Computed values

Crystal; Symmetry; experiment; Theory; G [GPa]; Young's modulus (Y) [GPa]; Poisson's ratio; Calculated density [g cm⁻³]; Bulk modulus B [GPa]; Universal anisotropy index (5G_V/GR + KV/KR − 6)
orthorhombic Mg2Pd3Pt3; Pmmm; -; r2SCAN; 55.5; 150; 0.35; 13; 172; 0.95
monoclinic AgO6SiTe; C2/c; -; r2SCAN; 55.0; 144; 0.31; 5.84; 112; 2.0
VCo2Zn; P4/mmm; -; r2SCAN; 95.2; 242; 0.27; 8.24; 176; 0.69
Zr6PdZn; I4/mmm; -; r2SCAN; 44.1; 117; 0.32; 7.14; 108; 1.0
monoclinic HfO6Sr2V; C2/m; -; r²SCAN+U; 93.3; 237; 0.27; 6.61; 173; 0.24
monoclinic CGaLa; C2/m; -; r2SCAN; 48.8; 121; 0.24; 5.97; 75.3; 0.56
tetragonal InLa2Mg; P4/mmm; -; r2SCAN; 21.1; 54.2; 0.29; 5.54; 42.5; 3.7
monoclinic MoNb8Ti2; C2/m; -; r2SCAN; 42.4; 117; 0.38; 8.03; 168; 0.50
trigonal GeIO6Rb; P312; -; r2SCAN; 31.3; 80.4; 0.29; 4.48; 49.6; 3.2
monoclinic CFe6NZn2; C2/m; -; r2SCAN; 86.6; 221; 0.28; 7.28; 163; 0.16
BaSrPdO3; C2/m; -; r2SCAN; 51.8; 133; 0.28; 6.45; 98.6; 0.56
tetragonal molybdenum phosphide (MoP); I41md; "MoP (P-6m2): density = 7.271 g/cm³ (X-ray); MoP (WC-type hexagonal, P-6m2): bulk modulus = 213 GPa (powder, 300 K, high-pressure synchrotron XRD)"; r2SCAN; 124; 315; 0.27; 7.29; 229; 0.24
cubic Al8Hf3Rh4; Fm-3m; -; r2SCAN; 99.2; 248; 0.25; 8.28; 165; 0.13
Ti8CN2; C2/m; -; r2SCAN; 95.8; 241; 0.26; 4.68; 166; 0.22
tetragonal GeMg3N4Sr; I41/a; -; r2SCAN; 72.9; 182; 0.25; 4.09; 121; 0.10
YAuSb; P63/mmc; -; r2SCAN; 34.9; 91.3; 0.31; 9.17; 75.6; 0.59
cubic HfNi4Rh; F-43m; -; r2SCAN; 109; 280; 0.29; 11.5; 218; 0.01
tetragonal Ir2LaScTa; I-4m2; -; r2SCAN; 35.9; 99.3; 0.38; 11.6; 140; 0.37
SrZn2AlSi; Imm2; -; r2SCAN; 54.3; 128; 0.18; 4.65; 66.9; 0.14
alpha-MnAs; P63/mmc; density = 6.17 g/cm³ (powder, 293 K), bulk modulus = 28.8 GPa (single crystal, Reuss value from compliances measured by Dörfler and Bärner); r2SCAN; 44.5; 110; 0.24; 6.22; 69.6; 0.33
monoclinic GePt5Sc6; P2/m; -; r2SCAN; 33.4; 92.6; 0.39; 10.2; 134; 1.1
C16H12N2O8Zn; Fdd2; -; r²SCAN+rVV10; 7.7; 20.9; 0.36; 1.87; 19.7; 9.7
trigonal BaSn2; P-3m1; -; r2SCAN; 22.1; 55.2; 0.25; 5.77; 36.1; 1.9
cubic NiRhY2; Fm-3m; -; r2SCAN; 38.4; 102; 0.33; 7.19; 103; 0.05
V5Ru6Rh; Immm; -; r2SCAN; 103; 275; 0.33; 9.90; 273; 0.32
half-Heusler PtSbTb; -; -; r2SCAN; 52.7; 136; 0.29; 11; 109; 0.00
monoclinic GaGdGe2O7; P21/c; -; r2SCAN; 61.1; 160; 0.31; 6.02; 138; 0.75
cubic BaMg3Rh; Pm-3m; -; r2SCAN; 18.9; 49.4; 0.31; 3.85; 43.3; 1.4
orthorhombic Mo2Nb3W3; Immm; -; r2SCAN; 101; 267; 0.32; 12.9; 254; 0.32
Ca3Cu2Zn7; R-3m; -; r2SCAN; 32.0; 82.7; 0.29; 5.49; 65.8; 0.10
tetragonal AuNb8; I4/mmm; -; r2SCAN; 49.0; 135; 0.38; 9.67; 183; 0.09
triclinic calcium manganese pyrophosphate (CaMnP2O7); P-1; -; r²SCAN+U; 39.7; 100; 0.26; 3.43; 61.2; 1.8